Simulation summary

Q: What does r²SCAN give for tantalum tungsten molybdenum carbide (TaWMoC₃) (space group P3m1, trigonal)?
A: The formation energy from the elements is -0.14 eV atom⁻¹.

Task: estimate the SevenNet-l3i5 (machine-learned potential) result for MnCu3N (space group P4/mmm) (remark: not the ground state).
Answer: formation energy from the elements 0.05 eV atom⁻¹

Task: estimate the PBE result for potassium tantalum niobium oxide (K₃TaNb₂O₉) (space group P4/mmm, tetragonal) (remark: doubtful: it includes the strain energy of another functional's geometry).
Answer: formation energy from the elements -2.63 eV atom⁻¹

Task: estimate the PBE result for rhombohedral lanthanum orthoferrite (moments aligned ferromagnetically).
Answer: formation energy from the elements -2.35 eV atom⁻¹
In the lab, LaFeO3 (Pnma) shows a formation enthalpy of -2.848 eV/atom (298 K).

Q: What does PBEsol give for aluminum scandium indium nitride (AlSc₂InN₄) (space group I4/mmm, tetragonal)?
A: The formation energy from the elements is -1.23 eV atom⁻¹.

Q: What does PBE give for FeSi-type OsSi (space group P213)?
A: The formation energy from the elements is -0.33 eV atom⁻¹.
In the lab, it shows a formation enthalpy of -65.2 kJ/mol (298 K).

Task: estimate the WC result for potassium tantalum niobium oxide (K₂TaNbO₆) (space group P4/mmm, tetragonal).
Answer: formation energy from the elements -2.67 eV atom⁻¹

Task: estimate the LDA result for CSi2O6 (space group C222).
Answer: formation energy from the elements -2.35 eV atom⁻¹

Task: estimate the revTPSS result for Bi2AlFeO6 (space group Amm2) (remark: doubtful: it includes the strain energy of another functional's geometry).
Answer: formation energy from the elements -1.64 eV atom⁻¹

Q: What does PBEsol give for In₂Ga₂PAs₃ (space group Pm, monoclinic)?
A: The formation energy from the elements is -0.25 eV atom⁻¹.

Q: What does PBEsol give for TiIn (space group R-3m) (remark: doubtful: it includes the strain energy of another functional's geometry)?
A: The formation energy from the elements is -0.03 eV atom⁻¹.

Q: What does r²SCAN give for intermetallic CoFeNi₂ (space group P4mm, tetragonal)?
A: The formation energy from the elements is -0.04 eV atom⁻¹.

Task: estimate the PBE result for Ba2GaPO6 (space group Pmm2).
Answer: formation energy from the elements -2.27 eV atom⁻¹

Task: estimate the LDA result for yttrium monotelluride (space group P6₃/mmc, hexagonal).
Answer: formation energy from the elements -1.45 eV atom⁻¹

Task: estimate the PET-OMat-S (machine-learned potential) result for strontium zirconium palladium antimonide (SrZrPd₂Sb₂) (space group R3m, rhombohedral).
Answer: formation energy from the elements -0.83 eV atom⁻¹

Q: What does rSCAN give for aluminum antimonide (space group F4̄3m, cubic)?
A: The formation energy from the elements is -0.29 eV atom⁻¹.
When it is measured, the formation enthalpy is -50.2 kJ/mol, or -0.26 eV/atom.

Task: estimate the MACE-MPA-0 (machine-learned potential) result for In₂Ga₂SeTe₃ (space group Fmm2, orthorhombic).
Answer: formation energy from the elements -0.27 eV atom⁻¹

Task: estimate the PBEsol result for hafnium molybdenum oxide (HfMoO₅) (space group C2, monoclinic).
Answer: formation energy from the elements -2.65 eV atom⁻¹

Q: What does PBE give for strontium tin titanium oxide (Sr₃SnTi₂O₉) (space group P4/mmm, tetragonal)?
A: The formation energy from the elements is -2.80 eV atom⁻¹.

Q: What does PBE give for hafnium platinum selenide (Hf₂Pt₃Se₁₀) (space group P3̄m1, trigonal) (remark: doubtful: it includes the strain energy of another functional's geometry)?
A: The formation energy from the elements is -0.76 eV atom⁻¹.

Task: estimate the vdW-DF-cx result for lithium orthoplumbate (space group Cmcm, orthorhombic) (remark: doubtful: it includes the strain energy of another functional's geometry).
Answer: formation energy from the elements -1.69 eV atom⁻¹

Task: estimate the PBEsol result for tantalum hafnium tungsten oxide (TaHf₂WO₈) (space group Cmm2, orthorhombic).
Answer: formation energy from the elements -2.79 eV atom⁻¹

Q: What does PBEsol give for intermetallic NiCu₃Al₄ (space group Pmmm, orthorhombic)?
A: The formation energy from the elements is -0.32 eV atom⁻¹.

Q: What does PET-MAD-S 1.6 (machine-learned potential) give for lead cadmium sulfide (PbCdS₂) (space group R3m, rhombohedral)?
A: The formation energy from the elements is -0.64 eV atom⁻¹.

Task: estimate the PBE result for YSc2Al2As5 (space group R3m).
Answer: formation energy from the elements -0.86 eV atom⁻¹

Task: estimate the revPBE result for C15 SrPd₂.
Answer: formation energy from the elements -0.61 eV atom⁻¹

Q: What does PBE give for holmium iron cobalt carbide (HoFe₆Co₆C₆) (space group R3̄m, rhombohedral)?
A: The formation energy from the elements is 0.02 eV atom⁻¹.

Q: What does MACE-MPA-0 (machine-learned potential) give for HfPtSSe3 (space group P3m1) (remark: doubtful: it includes the strain energy of another functional's geometry)?
A: The formation energy from the elements is -0.91 eV atom⁻¹.

Q: What does PBEsol give for SiO2 (space group I41/amd)?
A: The formation energy from the elements is -2.76 eV atom⁻¹.
Experimentally, SiO2 (α) has a formation enthalpy of -910.86 kJ/mol (298 K).

Q: What does PET-OMat-S (machine-learned potential) give for intermetallic PrAuCd (space group P6₃/mmc, hexagonal)?
A: The formation energy from the elements is -0.60 eV atom⁻¹.

Q: What does PBE give for intermetallic TiNi₁₅Al₄ (space group P4/mmm, tetragonal)?
A: The formation energy from the elements is -0.45 eV atom⁻¹.

Q: What does LDA give for Cd2Bi2Se5 (space group P-3m1)?
A: The formation energy from the elements is -0.42 eV atom⁻¹.